Au3Ag4 in Immm was studied in HSEsol, where its calculated band gap E_g equals 0.00 eV.
Within rVV10, VF2Cl2 in P2/c (at 3 GPa) is found to have a calculated band gap E_g of 0.00 eV.
Within GAM, ScZr2N3 in C2/m is found to have a calculated band gap E_g of 0.00 eV.
Within hybrid DFT (HSE06), CaCd2Sb2 in P-3m1 (at 4 GPa) is found to have a calculated band gap E_g of 0.84 eV.
TiPdPtGa in F-43m (in the TiPdNiGa lattice) was studied in DFT (r2SCAN), where its calculated band gap E_g equals 0.00 eV.
As measured, LiInS2 (Pna21) has a band gap of 3.59 eV (298 K). Within hybrid DFT (HSE06), LiInS2 in P-3m1 is found to have a calculated band gap E_g of 2.91 eV.
Al2BP3 in I-4m2 (+2.25% shear, axes [001] and [110]) was studied in r2SCANh, where its calculated band gap E_g equals 1.69 eV.
Ba2H3Br in P-3m1 was studied in PBE0, where its calculated band gap E_g equals 3.79 eV.
Within hybrid DFT (HSE06), VMnGa in I4mm is found to have a calculated band gap E_g of 0.00 eV.
TiTaMoRu in P4mm was studied in DFT-LDA, where its calculated band gap E_g equals 0.00 eV.
Within DFT (r2SCAN), CrMo2Co6Zn3 in Cmmm (on the lattice of CrMo2Ir6Zn3) is found to have a calculated band gap E_g of 0.00 eV.
Experiment gives SnSeS (alloy, P-3m1) a band gap of 1.59 eV (nanostructure, diffuse reflectance). Within hybrid DFT (HSE06), SnSeS in I212121 is found to have a calculated band gap E_g of 2.55 eV.
Measurements on unstrained KTaO3 (perovskite, Pm-3m) find a band gap of 3.5 eV (approximate). Within r2SCAN0, KTaO3 in Pm-3m (+2.4% shear strain between [110] and [001]) is found to have a calculated band gap E_g of 4.53 eV.
LaLu3O6 in Pmn21 was studied in DFT (PBEsol), where its calculated band gap E_g equals 2.33 eV.
Li3Ga in Fm-3m ((110)-plane biaxial strain: -3.6%, cell clamped out of plane) was studied in HSEsol, where its calculated band gap E_g equals 0.00 eV.
Within DFT (PBEsol), LuSc2InN4 in P4/mmm is found to have a calculated band gap E_g of 0.44 eV.